DFT results

Crystal  Symmetry  System  Functional  Calculated band gap [eV]  lab value
LiCu$_{3}$O$_{2}$  #166  at 2.5 GPa  HSE03  2.41  -
Pt$_{5}$PdGe$_{2}$Si  #38  at 3 GPa  PBEsol  0.00  -
AgAu$_{2}$Sn  #25  -  PBEsol  0.00  -
zirconium silicate (ZrSiO$_{4}$)  #216  on the lattice of GeSiO4  PBEsol  5.16  unstrained ZrSiO4 (body-centred tetragonal, I41/amd): band gap = 6.5 eV (approximate experimental value)
wurtzite aluminum antimonide  #186  +2.4% biaxial strain in the (0001) plane  PBEsol  0.52  unstrained AlSb (phase not stated): band gap = 1.6 eV (indirect, conduction minimum near X)
boron nitride (BN)  #187  at 4 GPa  rVV10  4.26  BN (P-6m2) at ambient pressure: optical gap = 6.04 eV (deep-UV cryogenic micro-photoluminescence of the exciton)
ordered MnS$_{0.5}$Te$_{0.5}$  #166  +2.4% uniaxial strain along [0001]  SCAN  0.00  -
SnBiSbTe4  -  sheet  HSE03  0.87  -